Computed values

Calculations on LiTaFeGe (F-43m) with r²SCAN+rVV10 yield a crystal density of 10.55 g/cm3 and a cohesive energy per atom of 4.93 eV per atom.
Experiment gives SiP (Cmc21) a band gap of 1.71 eV. With GW (G0W0@r²SCAN), we obtain for SiP (P-3m1) a computed bandgap of 1.86 eV.
Calculations on NaNi3O6 (C2/m) with r²SCAN+U (remark: the magnetic order is undecided) yield a largest atomic magnetic moment of 0.93 Bohr magnetons, a Js of 0.10 T and a magnetic energy difference ΔE = E_other − EFM (lowest-energy other order) of 0.0 meV per magnetic atom.
With r²SCAN+rVV10, we obtain for Mg2SnSb2 (P-3m1) a volume of 28.1 Å³ per atom.
With hybrid DFT (HSE06), we obtain for ordered In0.25Al0.75Sb (P-43m) a computed direct gap Eg^dir of 1.51 eV.
With DFT (r2SCAN), we obtain for ordered In0.5Al0.5N (P-4m2) a r2SCAN-calculated ε_inf of 5.67.
With DFT (r2SCAN), we obtain for Be5Si2N6 (Pmma) an average sound velocity vm of 8.78 km/s, a highest acoustic velocity v_max over all propagation directions of 13.67 km/s, a minimum acoustic velocity v_min over all propagation directions of 6.43 km/s, a characteristic acoustic impedance of the polycrystalline material of 39.7 MRayl and a Cahill minimum thermal conductivity κ_min at 300 K of 1.88 W m-1 K-1.
Calculations on CaBiTiNbO6 (R3) with DFT (r2SCAN) yield a total magnetic moment per atom of 0.00 μB/atom.
Calculations on orthorhombic perovskite zinc metagermanate with Boltzmann equation in r²SCAN yield a relative coherence contribution to the lattice thermal conductivity at 300 K (BTE, r2SCAN) of 10.52 %, a ratio of κL in the most conductive direction to that in the least conductive at 300 K (Boltzmann transport, r²SCAN) of 1.11, a lowest directional κL at 300 K (r2SCAN, phonon BTE) of 6.47 W m-1 K-1, a mean relative phonon linewidth at 300 K (r2SCAN) of 2.4 % and an average lattice thermal conductivity at 300 K (r2SCAN) of 6.94 W m-1 K-1.
Calculations on Ta2V4O9 (P-3c1) (temperature: 300) with Boltzmann equation in r²SCAN (remark: without scattering by spins) yield an average lattice thermal conductivity at 300 K (r2SCAN) of 10.1 W m-1 K-1, a lowest directional κL at 300 K (r2SCAN, phonon BTE) of 9.75 W m-1 K-1 and a ratio of κL in the most conductive direction to that in the least conductive at 300 K (Boltzmann transport, r²SCAN) of 1.06.
Calculations on the (116) facet of ZnSnAs2 (zinc tin arsenide) (P-42c) with r²SCAN+rVV10 yield a surface energy σ of 0.87 J m-2.
Calculations on the (001) facet of Cs4Ta2S11 (Pca21) with r²SCAN+rVV10 yield a surface energy σ of 0.25 J m-2.
Calculations on (B3P4H16)(BF4) (Cm) with r²SCAN+rVV10 yield a total magnetic moment per atom of 0.00 μB/atom.
Calculations on CuBeSe2 (I-42d) with DFT (PBEsol) yield a total magnetic moment per atom of 0.00 μB/atom.
With r²SCAN+rVV10, we obtain for Be2SiS4 (I-42m) a computed bandgap of 3.14 eV.
With linear response in r²SCAN, we obtain for Ti3NbC2N2 (R-3m) (spin-orbit: if heavy) a λ of 0.67.